Simulation summary

[rev-vdW-DF2] ordered Na2PdTe0.25S1.75 (Cm): V/N = 21.4 A^3/atom
[r2SCAN+rVV10] PtSnS4 (P2/c): r2SCAN-BTE phonon thermal conductivity at room temperature, maximised over all directions = 33.50 W/m-K
[r2SCAN] HgCuAgGeTe4(123) slab (I-4): surface formation energy = 0.34 J m-2
[r2SCAN+U] V2MgO4 (I41/a): max. atomic moment = 1.51 μB, magnetic polarization J = 0.00 T, magnetic energy difference ΔE = E_other − EFM (lowest-energy other order) = -24 meV per magnetic atom; vs measured: V2MgO4 (tetragonally distorted spinel, I-4m2): ordered moment 0.47 μB (for V, neutron diffraction)
[LDA] Ga2Pd (Fm-3m): D_calc = 8.20 g/cm3, energy relative to competing phases = 46 meV per atom, density of states at the Fermi level = 0.36 per eV per atom
[HSE06] LaHfSi4C2N5 (Cmc21): calculated minimum vertical gap between the valence and conduction bands = 2.02 eV
[r2SCAN] NiCo (I41/amd): max. atomic moment = 1.99 μB, magnetic polarization J = 1.40 T, magnitude of the spin polarisation P at the Fermi energy = 65 %, magnetic energy difference ΔE = E_other − EFM (lowest-energy other order) = 142 meV per magnetic atom; vs measured: Co0.5Ni0.5 (alloy, fcc, Fm-3m): saturation moment per atom 1.173 μB (298 K); NiCo (alloy, Fm-3m): ordered moment 1.8 μB (for Co, neutron diffuse scattering)
[vdW-DF-cx] Tl2S (dithallium sulfide) (P-3m1): V/N = 29.6 A^3/atom; vs measured: volume 28.71 Å³/atom (diffraction)